DFT (r2SCAN) predicts that polar orthorhombic (Pca21) Hf0.5Zr0.5O2 with Ba on 3.12% of the cation sites and compensating vacancies on 1.56% of the O sites ((111) film at -2% biaxial strain, one quasi-random Zr16Hf15BaO63 cell) (remark: not checked against measurements) has a lattice constant a of 5.239 Å, a lattice constant b of 5.021 Å and a lattice constant c of 5.070 Å.
DFT-LDA gives rutile TiO2 with 1 Al_Ti and 1 H_i per 8-f.u. cell (lowest-energy configuration sampled, (110) thin film at +2% biaxial epitaxial strain, space group P1, axes referred to ideal rutile with a ≤ b) (remark: not checked against measurements) a lattice constant a of 4.506 Å, a lattice constant b of 4.617 Å, a lattice constant c of 2.972 Å, a volume per formula unit of 30.91 Å³ and a largest deviation of a cell angle from 90° of 1.1 degrees.
DFT-LDA gives the 8-formula-unit anatase TiO2 supercell with 5 Ge substituted for Ti (one SQS realization, zero-stress geometry, s.g. P2, axes in the parent anatase setting with a ≤ b) (remark: not checked against measurements) a lattice constant a of 3.699 Å, a lattice constant b of 3.699 Å, a lattice constant c of 9.291 Å, a volume per formula unit of 31.78 Å³ and a largest deviation of a cell angle from 90° of 0.2 degrees.
r²SCAN+rVV10 gives B1 N1 (P6_3/mmc, #194) (layered hexagonal structure) a lattice constant a of 2.499 Å and a lattice constant c of 6.526 Å.
DFT-LDA gives polar orthorhombic (Pca21) ZrO2 with Al on 6.25% of the cation sites, Gd on 6.25% of the cation sites and compensating vacancies on 3.12% of the O sites (stress-free, one quasi-random Zr28Al2Gd2O62 cell) (remark: not checked against measurements; a more distorted form of the stress-free polar phase is lower) a lattice constant a of 5.219 Å, a lattice constant b of 5.031 Å and a lattice constant c of 5.042 Å.
DFT (r2SCAN) gives half-Heusler MgAuSn a lattice constant a of 6.439 Å. Experiment gives it a = 6.41 Å (filled zinc blende type).
r²SCAN+rVV10 predicts that the 180° domain wall parallel to (10-10) in Al0.870Sc0.130N (wurtzite, P6_3mc) (IDB* zigzag wall, one random alloy configuration, 216-site supercell) has a lattice constant a (of a single domain) of 3.162 Å and a lattice constant c (of a single domain) of 4.999 Å.
r²SCAN+rVV10 predicts that wurtzite Al0.75Sc0.25N with La on 16.7% of the cation sites ((0001) film at 0% biaxial strain, one quasi-random Al28Sc12La8N48 cell) (remark: not checked against measurements) has a lattice constant a of 3.364 Å and a lattice constant c of 5.207 Å.
DFT (r2SCAN) gives Au1 Pb3 (I-42m, #121) a lattice constant a of 12.122 Å and a lattice constant c of 5.987 Å. Measurements on it find a = 11.959, c = 5.877 Å (diffraction).
r²SCAN+rVV10 gives wurtzite ZnO with Mg on 66.7% of the cation sites ((0001) film at -3% biaxial strain, one quasi-random Mg32Zn16O48 cell) (remark: not checked against measurements) a lattice constant a of 3.160 Å and a lattice constant c of 5.268 Å.
DFT (PBEsol) predicts that AlN:Zr with compensating cation vacancies, layered hexagonal with the layers fixed flat, cation-site fractions 12.5% Zr and 4.17% vacant (zero external stress, random alloy modelled by one Al40Zr6N48 SQS) (remark: not checked against measurements) has a lattice constant a of 3.360 Å and a lattice constant c of 4.244 Å.
r²SCAN+rVV10 gives Ca-Ti co-doped wurtzite AlN with 8.33% Ca and 8.33% Ti on the cation sites (zero external stress, random alloy modelled by one Al40Ca4Ti4N48 SQS) (remark: not checked against measurements) a lattice constant a of 3.180 Å and a lattice constant c of 5.020 Å.
DFT (r2SCAN) predicts that cation-deficient wurtzite AlN with 6.25% of cation sites vacant to compensate Zr on 18.8% of cation sites (zero external stress, random alloy modelled by one Al36Zr9N48 SQS) (remark: not checked against measurements) has a lattice constant a of 3.226 Å and a lattice constant c of 4.974 Å.
DFT (r2SCAN) gives Rh1 Sn1 Zr1 (P-62m, #189) a lattice constant a of 7.336 Å and a lattice constant c of 3.674 Å. Experimentally, Rh1 Sn1 Zr1 (P-62m) has a = 7.338, c = 3.61 Å (Fe2P type).
r²SCAN+rVV10 gives perovskite SrTiO3 with 6 Y for Sr and 6 Al for Ti in 8 formula units (one quasi-random cell, stress-free, space group Pm, pseudocubic axes a ≤ b ≤ c) (remark: not checked against measurements) a lattice constant a of 3.730 Å, a lattice constant b of 3.743 Å, a lattice constant c of 3.763 Å, a volume per formula unit of 52.53 Å³, a mean bond angle at the anions that join octahedra of 155.7 degrees and a largest deviation of a cell angle from 90° of 0.8 degrees.
DFT-LDA gives GaN:Si with compensating cation vacancies, layered hexagonal with the layers fixed flat, cation-site fractions 6.25% Si and 2.08% vacant (zero external stress, random alloy modelled by one Ga44Si3N48 SQS) (remark: not checked against measurements) a lattice constant a of 3.257 Å and a lattice constant c of 4.666 Å.
r²SCAN+rVV10 predicts that rutile TiO2 ((001) layer strained 50% of the way to a lattice match with WO2, symmetry I-4, ideal rutile parent-cell axes, a ≤ b) (remark: not checked against measurements) has a lattice constant a of 4.736 Å, a lattice constant b of 4.736 Å, a lattice constant c of 2.905 Å and a volume per formula unit of 32.58 Å³.
DFT (PBEsol) gives layered hexagonal (held flat) GaN with Li on 2.08% of the cation sites and Zr on 4.17% of the cation sites (stress-free, one quasi-random Ga45Zr2LiN48 cell) (remark: not checked against measurements) a lattice constant a of 3.327 Å and a lattice constant c of 4.716 Å.
DFT (r2SCAN) predicts that polar orthorhombic (Pca21) ZrO2 with Sn on 12.5% of the cation sites (stress-free, one quasi-random Zr28Sn4O64 cell) (remark: not checked against measurements) has a lattice constant a of 5.318 Å, a lattice constant b of 5.062 Å and a lattice constant c of 5.104 Å.
DFT (PBEsol) predicts that Ca-Zr co-doped wurtzite AlN with 16.7% Ca and 16.7% Zr on the cation sites (zero external stress, random alloy modelled by one Al32Ca8Zr8N48 SQS) (remark: not checked against measurements) has a lattice constant a of 3.310 Å and a lattice constant c of 5.137 Å.
DFT (PBEsol) predicts that Al0.67Sc0.33N with 8.33% cation-site Ga doping in the layered-hexagonal (h-BN-type) phase, layers held planar (epitaxial constraint: wurtzite-phase (0001), biaxial strain +3%, single quasirandom configuration, Al28Sc16Ga4N48) (remark: not checked against measurements) has a lattice constant a of 3.369 Å and a lattice constant c of 4.375 Å.
DFT (r2SCAN) predicts that Ca-Zr co-doped wurtzite Al0.75Sc0.25N with 4.17% Ca and 4.17% Zr on the cation sites (zero external stress, random alloy modelled by one Al32Sc12Zr2Ca2N48 SQS) (remark: not checked against measurements) has a lattice constant a of 3.276 Å and a lattice constant c of 5.039 Å.
DFT (r2SCAN) predicts that GeTe (R3m) (polar rhombohedral structure) has a lattice constant a of 4.190 Å and a lattice constant c of 11.051 Å.
DFT-LDA gives B3-type AlN with B at 6.25% cation-site occupancy (zero external stress, random alloy modelled by one Al45B3N48 SQS) (remark: not checked against measurements) a lattice constant a of 4.297 Å.